Computed values

[hybrid DFT (HSE06)] tetragonal SiSe2 [I-42d]: computed electronic band gap = 3.28 eV; vs experiment: SiSe2 (phase not stated): band gap = 2.4 eV
[r²SCANh] Ag15CuTaP15N32 [I-4]: theoretical density = 6.48 g/cm3, E_compound − E_competing phases = 116 meV/atom
[hybrid DFT (HSE06)] orthorhombic Ti16PbGe7O48 [P222]: E_f = -2.60 eV/atom
[r²SCAN+D4] rhombohedral Sb2Te3 [R-3m]: modulus of rigidity = 19 GPa, modulus of elasticity in tension = 46 GPa; vs experiment: shear modulus = 18 GPa (polycrystal, 300 K, resonant ultrasound), Young's modulus = 45 GPa (polycrystal, 300 K, resonant ultrasound)
[DFT (r2SCAN)] orthorhombic Re2SiP2 [Pbcn]: theoretical density = 10.88 g/cm3, E_coh = 5.62 eV/atom, total DOS at the Fermi energy = 0.009 per eV per atom
[r²SCAN+rVV10] tetragonal barium yttrium oxide (Ba3Y2O5) [I4/mmm]: modulus of rigidity = 24 GPa, modulus of elasticity in tension = 60 GPa
[an optimally tuned hybrid (PBE-based)] tetragonal radium mercury telluride (RaHgTe2) [I4/mcm]: tuned percentage of short-range HF exchange = 37.3 %, second central moment of the Wannier function used in the tuning procedure = 3.46 Å²
[DFT (r2SCAN)] hexagonal intermetallic Pd3Ga (20-21) [P63/mmc]: workfunction = 4.74 eV
[DFT (r2SCAN)] monoclinic CaSrBaLi4Si2N6 (0 0 1) [C2] (remark: may be polar): E_surf = 1.05 J/m^2
[hybrid DFT (HSE06)] monoclinic LiCu7Mo3O20Cl [Pm]: computed electronic band gap = 3.04 eV
[DFT (r2SCAN)] orthorhombic silver sulfide (AgS2) [Pnnm], (0 1 0) face, slab: large: O adsorption energy (r2SCAN) = 1.50 eV, energy of adsorption of OH (r²SCAN meta-GGA) = 0.93 eV, r²SCAN adsorption energy difference ΔE_O − ΔE_OH = 0.57 eV
[DFT (r2SCAN)] tetragonal Zn3K4H2F8 [I4/mmm]: energy gain upon hole self-trapping = 1.10 eV, depth of the hole polaron level = 2.49 eV
[DFT (r2SCAN)] rhombohedral thallium titanium fluoride (Tl2TiF6) [R-3m]: E_f = -2.98 eV/atom
[HSEsol] tetragonal Be5O4Te [P-421m]: total magnetic moment per atom = 0.00 μB/atom
[HSE06 with spin-orbit coupling] NaBiTe2 [Fd-3m]: computed electronic band gap = 0.93 eV
[DFT (r2SCAN)] tetragonal cesium lanthanum iridium germanide (CsLaIr4Ge4) [P4/nmm], (0 0 1) face: E_surf = 0.32 J/m^2
[DFT (r2SCAN)] triclinic BiNaSiO5 [P-1]: total magnetic moment per atom = 0.00 μB/atom
[hybrid DFT (HSE06)] CsNaSe2 [P63/mmc]: computed minimum direct energy gap = 1.49 eV, computed band gap with SOC = 1.34 eV
[r²SCAN+rVV10] MnIrBi4 [P21212], (102) surface: E_surf = 0.78 J/m^2
[hybrid DFT (HSE06)] grossite Al4CaO7: computed electronic band gap = 5.83 eV
[DFT (r2SCAN)] monoclinic ordered Ge0.5Si0.5O2 [C2]: computed electronic band gap = 4.90 eV
[DFT (r2SCAN)] trigonal ScSbO3 (0001) [P-31c]: valence band maximum below the vacuum level = 5.59 eV
[hybrid DFT (HSE06)] BeSi4O9 [P-1]: computed minimum direct energy gap = 7.72 eV, theoretical density = 2.34 g/cm3, E_compound − E_competing phases = 26 meV/atom
[DFT (r2SCAN)] rhombohedral La2NS [R-3m]: total magnetic moment per atom = 0.00 μB/atom